Simulation summary

## Ag₃Au₂Mg₂Pd₅ (#8)
HSEsol results
computed energy band gap: 0.0 eV

## TaNb2MoS8 (Pmm2), at 0.5 GPa
r2SCAN+D3(BJ) results
V/N: 19 Å3/atom

## GePTl (#156)
GGA-PBEsol results
computed energy band gap: 0.0 eV

## Ca₂N₂Sr (#164)
r²SCAN results
elastic stiffness constant C13: 51.34 GPa
elastic stiffness constant C33: 80.02 GPa
elastic stiffness constant C44: 51.04 GPa
ν_VRH: 0.299
polycrystalline longitudinal sound velocity: 5.703 km s⁻¹
transverse sound velocity v_t of the polycrystalline aggregate: 3.052 km s⁻¹

## BaO₆SrTi₂ (#123), -0.8% biaxial strain in the (001) plane
GGA-PBEsol results
V/N: 12 Å3/atom

## HfO₄Ti (#65)
WC results
E_f: -3.3 eV per atom
expt.: HfO4Ti (orthorhombic alpha-PbO2 type, disordered, Pbcn): formation enthalpy = -2034 kJ/mol (powder, 298 K, oxide-melt solution calorimetry with tabulated oxide enthalpies)

## AlGaSe₃ (#36), +2.4% biaxial strain in the (010) plane
r2SCAN+D3(BJ) results
remark: doubtful
average electron effective mass: 0.16 m_e

## AgBa₂LiP₂ (#187)
HSE06 results
computed energy band gap: 1.1 eV

## CsN₂Sb (#227), at 2 GPa
vdW-DF-C09 results
computed energy band gap: 0.0 eV

## BiIn₂LaO₆ (#31), +1% biaxial strain in the (010) plane
GGA-PBEsol results
median optical transition energy E_med: 6.266 eV
strain energy per atom: 1.486 meV/atom
mean in-plane normal stress in the tension-positive convention: 1.907 GPa

## GeN₈Si₂Sn₃ (#8)
r²SCAN results
static dielectric constant: 21

## 1T-TaTe₂ (#164)
LDA results
V/N: 25 Å3/atom
expt.: TaTe2 (C2/m): volume = 26.32 Å³/atom (diffraction)

## BeCd₅S₃Se₃ (#156)
GGA-PBEsol results
average electron effective mass: 0.11 m_e

## CdS₂Se₃Zn₄ (#44), -3% biaxial strain in the (100) plane
PET-OMat-S (machine-learned potential) results
strain energy per atom: 14.62 meV/atom
mean in-plane normal stress in the tension-positive convention: -3.368 GPa

## Cs₂I₅OTa (#107)
GGA-PBEsol results
remark: without LO-TO splitting
highest-frequency Γ mode without LO–TO splitting: 928 cm^-1

## GaSiZr₆ (#187)
PET-OMAD-S (machine-learned potential) results
remark: without LO-TO splitting
highest-frequency Γ mode without LO–TO splitting: 263 cm^-1

## Bi₂Ca₂CsRb (#99)
GGA-PBEsol results
E_f: -0.7 eV per atom

## rhombohedral GaLaO₃ (#167), at 3 GPa
r²SCAN results
V/N: 12 Å3/atom
expt.: GaLaO3 (R-3c) at ambient pressure: volume = 11.91 Å³/atom (diffraction)

## OV₂Zn (#63)
PBEsol+DMFT results
maximum dynamically screened moment of a d shell in the paramagnetic state: 0.396 μB
maximum equal-time d-shell moment: 1.921 μB
ratio of the quasiparticle effective mass to the band mass: 1.514

## W2TiO6 (P-6m2)
r2SCAN+rVV10 results
electronic density of states near the Fermi level (within about 0.2 eV): 0.200 states/eV per atom

## Cs₂IrKO₆ (#225)
GGA-PBEsol results
Voigt–Reuss–Hill shear modulus: 20.17 GPa
E_VRH: 51.88 GPa
elastic stiffness constant C11: 82.85 GPa
elastic stiffness constant C12: 19.11 GPa
elastic stiffness constant C44: 14.73 GPa

## Ba₂Br₆KNa (#146)
PET-OMAD-S (machine-learned potential) results
remark: without LO-TO splitting
highest-frequency Γ mode without LO–TO splitting: 136 cm^-1

## Mo₄Nb₅ (#164)
r²SCAN results
computed energy band gap: 0.0 eV

## MgS (#216)
evGW@r2SCAN results
computed minimum direct band gap: 6.058 eV

## CsO₄Rb₂Re (#121)
HSE06 results
remark: doubtful: it includes the strain energy of another functional's geometry
total energy with respect to the I4̄-ordered phase: -8.121 meV/atom

## S₂Se₂TeZn₅ (#2)
OFR2 results
remark: doubtful: it includes the strain energy of another functional's geometry
E_f: -0.5 eV per atom

## AlNNd₂O₃ (#107)
MS-B86bl results
remark: doubtful: the cell isn't fully relaxed
maximum spin magnetic moment on a single atom: 2.721 μB

## NbWGe2Si2 (C2/m)
PET-OMAD-S (machine-learned potential) results
incompressibility: 174 GPa

## IrTa (#221)
r²SCAN results
mass density: 18.96 g cm⁻³
mean nearest-neighbor separation: 2.769 Å
cell length a: 3.197 Å
mean bond length between the Ta site and its 8 nearest neighbours: 2.769 Å

## Cu₃Ni₄ (#139), +1.5% biaxial strain in the (001) plane
PBEsol+DMFT results
computed energy band gap: 0.0 eV

## Al₂O₆SrZr (#155), on the lattice of BaAl2ZrO6
PBE0-1/3 results
computed energy band gap: 6.5 eV

## AuInNi₂ (#123)
MACE-MPA-0 (machine-learned potential) results
remark: without LO-TO splitting
highest-frequency Γ mode without LO–TO splitting: 190 cm^-1